Simulation summary

With LDA, we obtain for Zr3RuZn2 [P4/mmm] a density of states within about 0.4 eV of the Fermi energy of 0.572 states/eV per atom.

With GGA-PBEsol, we obtain for the Bi_Te defect (site 1 of 3) in Cd4Hg4S5Te3 [Pm, monoclinic] (1 of 6 replaced) (remark: doubtful: the moment doesn't fit the electron count, so bands are partly filled on this k-mesh) a net magnetic moment of the simulation cell (spin only) of 0.559 Bohr magnetons and a maximum atom-resolved spin moment of 0.124 Bohr magnetons.

Calculations on Sr3In3Sn2GeH3 [R3, rhombohedral] with GGA-PBEsol yield a mean atomic volume of 22.8 Å3/atom.

With HISS, we obtain for a freestanding sheet of WSSe [Pm, monoclinic] (2-layer) a theoretical band gap Eg of 1.91 eV. When WSSe (P3m1) is measured, the optical gap is 1.9 eV (film, 1 layer, 0 K, photoluminescence).